DFT results

GGA-PBEsol predicts that WNb<sub>2</sub>Mo<sub>3</sub>Co<sub>7</sub> (R3m, #160) ((11-20) plane strained biaxially by -0.75%) has a magnetic moment of 0.1 μB per atom.
GGA-PBE gives L12 Ag3Au (Pm-3m) an a-axis lattice constant of 4.144 Å, a D<sub>calc</sub> of 12.15 g/cm3 and an average nearest-neighbor distance ⟨d<sub>NN</sub>⟩ of 2.930 Å.
RPBE predicts that LaFeAl<sub>2</sub>O<sub>6</sub> (Fm-3m, #225) (remark: not the ground state) has a highest spin moment of any atom of 3.698 Bohr magnetons.
r²SCAN predicts that WMo2N3 (P-6m2) has a mean atomic volume of 10 Å³ per atom.
revPBE gives titanium orthosilicate (C2, #5) (+1.5% uniaxial deformation along [001]) a calculated band-gap energy of 3.6 eV.
GGA-PBEsol gives Na6MnTe4 (P63mc) (spins alternating (0001) planes) a highest spin moment of any atom of 4.085 Bohr magnetons and an energy referenced to the solution from a ferromagnetic initial guess of -5.50 meV per Mn atom.
PET-OMAD-S (machine-learned potential) gives cristobalite-type BPO4 (I-4) a G<sub>Hill</sub> of 59.75 GPa, a Young's modulus (Voigt–Reuss–Hill average) of 131.9 GPa, an elastic stiffness constant C<sub>11</sub> of 143.8 GPa, an elastic stiffness constant C<sub>12</sub> of -38.52 GPa, an elastic stiffness constant C<sub>13</sub> of 41.99 GPa and an elastic stiffness constant C<sub>33</sub> of 153.8 GPa.
rigid-ion Morse (force field) predicts that MgZn2O3 (P21/m) has an energy per atom referenced to the P2/m atomic arrangement of -0.937 meV atom⁻¹.
DFT-LDA predicts that Zr3Ge3N8 (R3) has a calculated minimum vertical band gap of 2.349 eV.
HSE03 gives rhombohedral iron trifluoride ((0001) plane strained biaxially by -1.5%) a magnetic moment of 0.0 μB per atom.
GGA-PBE gives TaNi<sub>2</sub> (I4/mmm, #139) a basal-plane ρλ of 12.56 10⁻¹⁶ Ω m² and a ρ × λ parallel to the c axis of 15.52 10⁻¹⁶ Ω m².
vdW-DF-cx gives SnSiO<sub>4</sub> (Cmmm, #65) a directionally averaged hole effective mass (harmonic mean) of 1.444 m0.
GGA-PBE gives Ga<sub>2</sub>PAs (Pm, #6) ((010) plane strained biaxially by +2.4%) a calculated band-gap energy of 0.2 eV. Measurements on unstrained Ga2PAs (alloy, F-43m) find a band gap of 2.0 eV (300 K).
PBE0 predicts that B2NP (P3m1) has a calculated band-gap energy of 1.9 eV.
GGA-PBEsol gives Sn<sub>5</sub>S<sub>2</sub>Se<sub>2</sub>Te (Imm2, #44) ((010) plane strained biaxially by -0.75%) an a-axis lattice constant of 4.158 Å, a lattice parameter b of 5.970 Å, a c-axis length of 20.83 Å, a D<sub>calc</sub> of 6.056 g/cm3, an average nearest-neighbor distance ⟨d<sub>NN</sub>⟩ of 2.898 Å and a distance from tin to the closest atom in its first coordination shell of 2.854 Å.
rSCAN gives Ga6SbPSe4 (C2/m) a mean density of states in a window of roughly ±0.4 eV centred on E<sub>F</sub> of 0.290 states/eV per atom.
r²SCAN predicts that Lu<sub>2</sub>CH<sub>2</sub> (I-4m2, #119) has a calculated minimum vertical band gap of 1.630 eV.
r²SCAN predicts that Mg<sub>4</sub>As<sub>2</sub>S (P-6m2, #187) (50% unlike-species pairs, P-6m2 ordering) has a mean density of states in a window of roughly ±0.4 eV centred on E<sub>F</sub> of 0.226 states/eV per atom.
GGA-PBEsol predicts that PtGeO<sub>2</sub> (R-3m, #166) has a mean density of states in a window of roughly ±0.2 eV centred on E<sub>F</sub> of 0.422 states/eV per atom, an avg. Fermi velocity v<sub>F</sub> of 4.353 10⁵ m/s, a directionally averaged bare plasma frequency of 4.545 eV, an intraband plasma energy for polarisation parallel to the basal plane of 4.991 eV, a Drude plasma energy ħω_p along the c axis of 3.488 eV and an orientation-averaged ρλ product of 12.65 10⁻¹⁶ Ω m².
GGA-PBE predicts that W<sub>2</sub>P (I4<sub>1</sub>/amd, #141) has a mean density of states in a window of roughly ±0.2 eV centred on E<sub>F</sub> of 1.265 states/eV per atom.
DFT-LDA gives AlBP<sub>2</sub> (R3m, #160) an elastic stiffness constant C<sub>33</sub> of 291.5 GPa, an elastic stiffness constant C<sub>44</sub> of 62.30 GPa, a Hill-averaged Poisson ratio of 0.229, an estimated Vickers hardness (empirical correlation) of 11.15 GPa, a polycrystalline longitudinal elastic wave velocity v<sub>l</sub> of 8.896 km s⁻¹ and a transverse sound velocity v<sub>t</sub> of the polycrystalline aggregate of 5.274 km s⁻¹.
GGA-PBEsol gives A15 V<sub>3</sub>As (Pm-3n, #223) (+1.5% biaxial strain parallel to (110), zero out-of-plane strain) an average nearest-neighbor distance ⟨d<sub>NN</sub>⟩ of 2.422 Å, a distance from arsenic to the closest atom in its first coordination shell of 2.623 Å and a longest As–neighbour distance in the first coordination sphere of 2.648 Å.
HSE06@PBE gives an isolated sheet of BiSb<sub>3</sub>Se<sub>6</sub> a calculated minimum vertical band gap of 1.359 eV.
GGA-PBEsol gives SiCO4 (C2) (at 7.5 GPa) (remark: doubtful) an effective mass of electrons of 4.21 m0.
GGA-PBE gives CuBiBr<sub>4</sub> (Cmmm, #65) an effective mass of electrons of 0.35 m0.
SevenNet-l3i5 (machine-learned potential) gives Cd<sub>3</sub>HgS<sub>3</sub>Se (Pm, #6) (-1.5% uniaxial deformation along [001]) a mean atomic volume of 27 Å³ per atom.
PBE0@PBE gives InAl<sub>5</sub>P<sub>3</sub>As<sub>3</sub> (Cm, #8) a calculated band-gap energy of 2.6 eV.
GGA-PBE predicts that MgCdZn2O4 (P3m1) (P3m1 order with 40% unlike pairs) has a mean atomic volume of 13 Å³ per atom.
PET-OMat-S+D3(BJ) (machine-learned potential) predicts that Sc<sub>3</sub>InGa<sub>2</sub>N<sub>6</sub> (P3m1, #156) (-3.6% biaxial strain parallel to (0001), zero out-of-plane strain) has an energy difference ΔE with respect to the unstrained lattice of 48.98 meV atom⁻¹ and an average in-plane stress (σ<sub>xx</sub> + σ<sub>yy</sub>)/2 (tensile > 0) of -21.69 GPa.
GGA-PBEsol predicts that titanium dihydride (P4<sub>2</sub>/mnm, #136) has a ΔH<sub>f</sub> of -0.4 eV atom⁻¹. When TiH2 (phase not stated) is measured, the formation enthalpy is -144.3 kJ/mol (298 K).
WC predicts that molybdenum (Fm-3m, #225) has a mean density of states in a window of roughly ±0.2 eV centred on E<sub>F</sub> of 1.270 states/eV per atom and an avg. Fermi velocity v<sub>F</sub> of 5.402 10⁵ m/s.
WC gives PbPd<sub>2</sub>O<sub>3</sub> (Cmmm, #65) (under 12 GPa pressure) a mean density of states in a window of roughly ±0.2 eV centred on E<sub>F</sub> of 0.691 states/eV per atom.